Simulation summary

Crystal, Symmetry, Case, expt., Method, Remark, Ionization energy [eV]
rock-salt MgS, Fm-3m, "(110) surface, 11.0 Å film", -, DFT (PBEsol), -, 5.1
PtNiO4, C2/m, "sheet, 1 layer", -, DFT-LDA, -, 7.7
ordered In0.5Ga0.5Se, Pmn21, "two-dimensional crystal, layer count 2", -, PBE+D3, -, 5.6
triniobium octabromide (Nb3Br8), R-3m, "two-dimensional crystal, layer count 2", -, DFT (PBE), -, 4.6
ordered Sn0.5Si0.5O2, Cmmm, "(010) facet, film 9.8 angstroms in thickness", -, RPBE, -, 6.8
Os2P2NCl, Pc, "(010) facet, film 5.6 angstroms in thickness", -, hybrid DFT (HSE06), -, 5.4
Bi3SbS3Te3, -, "neutral sulfur monovacancy (V_S) (next to 4 Bi and 2 Sb) in a sheet, cell size N_atoms = 20", -, HSE06@PBE, doubtful, 5.1
ordered In0.4Ga0.6P, Cm, "(010) facet, film 8.0 angstroms in thickness", -, DFT (r2SCAN), -, 5.5
Mg2SSe, P3m1, "(11-20) surface, 10.3 Å film", -, PBE+D3(BJ), -, 6.3
dirhodium trioxide (Rh2O3), R-3c, "(0001) facet, film 9.3 angstroms in thickness", -, DFT (r2SCAN), -, 5.2
InGaN2, -, "(11-20) film, about 8 Å thick (on the ordered crystal's own axes), with Al for the outermost In", -, DFT (PBEsol), -, 5.6
MgSnO2, P21/m, "(010) facet, film 7.0 angstroms in thickness", -, AM05, -, 4.3
zinc-blende AlAs, F-43m, "(110) surface, 10.0 Å film", AlAs (F-43m): ionisation energy = 6 eV, HSE06@PBE, -, 5.7
Ba2CaB2O6, C2/m, "(100) facet, film 4.2 angstroms in thickness", -, PBE+D3(BJ), -, 3.2
Sb2SeTe2, R3m, "two-dimensional crystal, number of layers: 1", -, hybrid DFT (HSE06), doubtful, 5.2
SnPtS4, P2/m, "two-dimensional crystal, layer count 2", -, PBE+D3(BJ), -, 6.1
SnSi3, P3m1, "(11-20) surface, 8.1 Å film, hydrogen-capped", -, DFT-LDA, -, 4.8
InGaAlAs3, P3m1, "(11-20) facet, film 6.3 angstroms in thickness", -, revPBE+D3(BJ), -, 5.0
MoSSe, P-3m1, "sheet, 5 layers", -, PBE+D3(BJ), doubtful, 4.7
NaYO2, R-3m, "(11-20) surface, 5.1 Å film", -, DFT (PBE), -, 3.8
diantimony triselenide (Sb2Se3), Pnma, "two-dimensional crystal, layer count 2", "Sb2Se3 (orthorhombic, Pbnm setting, Pnma): ionisation energy = 5.13 eV ((100) face, XPS valence band edge and secondary electron cut-off)", DFT-LDA, -, 5.2
zincblende Si0.5Ge0.5, -, "(110) facet, film thickness: 15.9 Å, termination: H", -, WC, -, 4.4
beta-trigermanium tetranitride, P63/m, "(0001) facet, film 4.7 angstroms in thickness", -, PBE+D3, -, 5.9
Sc3InAlN5, I4mm, "(110) facet, film 6.7 angstroms in thickness", -, DFT-LDA, -, 4.2
2H β-gallium monoselenide, -, "two-dimensional crystal, layer count 3", GaSe (P-6m2): ionisation energy = 5.4 eV (ultraviolet photoemission in ultrahigh vacuum), DFT-LDA, -, 5.5
MgTaNbO6, P-421m, "(100) facet, film 7.1 angstroms in thickness", -, vdW-DF-cx, -, 7.8
germanium(IV) oxide (GeO2), -, "(001)-oriented slab, about 7 Å thick, with titanium in place of the outermost germanium", -, DFT (PBEsol), -, 5.5
gallium monosulfide (GaS), R3m, "two-dimensional crystal, number of layers: 1", GaS (P63/mmc): ionisation energy = 6.5 eV (ultraviolet photoemission in ultrahigh vacuum), PBE+D3(BJ), -, 6.3
In2GaAs3, I-4m2, "(100) facet, film 6.3 angstroms in thickness", -, PBE+D3(BJ), -, 4.8
MgPbO2, P4/nmm, "(100) facet, film 4.0 angstroms in thickness", -, DFT (PBEsol), -, 4.8
beta-InGaO3, -, "(001) facet, film 5.9 angstroms in thickness", -, DFT (PBEsol), -, 6.7
diamond cubic elemental silicon, -, "(111) facet, film thickness: 9.5 Å, termination: H", -, DFT (PBE), -, 4.8